DFT results

## SnSSe in P2/m, two-dimensional crystal, 1L
HSE06@PBE results
computed band-gap energy: 1.49 eV
lab value: SnSSe (alloy, P-3m1): band gap = 1.59 eV (nanostructure, diffuse reflectance)

## wurtzite CuI(10-10) surface, 14.9 Å thick film
hybrid DFT (HSE06) results
computed band-gap energy: 2.78 eV
lab value: bulk CuI (sphalerite, F-43m): band gap = 2.95 eV (298 K, direct)

## GaF3(10-10) surface in R-3c, 7.2 Å thick film
DFT-PBE results
IP: 9.56 eV

## Pt2GeSi(010) surface in P21/m, 3.6 Å thick film
DFT-PBEsol results
near-Fermi-level density of states (DOS, window half-width ≈ 0.2 eV): 0.611 states/eV per atom

## Ti3SnSe8 in P-3m1, sheet, 2 layers
DFT (LDA) results
energy of cleavage: 0.26 J/m²

## WO3 in Pm-3m, fluorine substitutional on oxygen, 1 out of 24
DFT-PBE results
computed largest energy gap near the Fermi level: 0.534 eV
computed E_LUMO − E_HOMO: 0.000 eV
lab value: undoped WO3 (P21/c): band gap = 2.75 eV

## WMoO6 in P4/n, neutral missing tungsten atom, 32 atoms per supercell
DFT-PBEsol results
total spin magnetic moment of the cell: 2 μB
largest atomic spin magnetic moment: 0.311 μB

## KSbS2 in C2/c, (001) surface, 11.7 Å film
LAK results
remark: doubtful: it includes the strain energy of another functional's geometry
surface formation energy: 0.17 J/m²